Ca5Si2N6 (C2/m): theory against experiment

### Volume
| source | value | notes |
|---|---|---|
| r²SCAN+rVV10 | 14.01 Å³/atom | calculated |
| PBEsol | 13.93 Å³/atom | calculated |
| r²SCAN | 14.13 Å³/atom | calculated |
| HSE06 | 14.14 Å³/atom | calculated |
| expt. | 14.34 Å³/atom | 293 K, diffraction |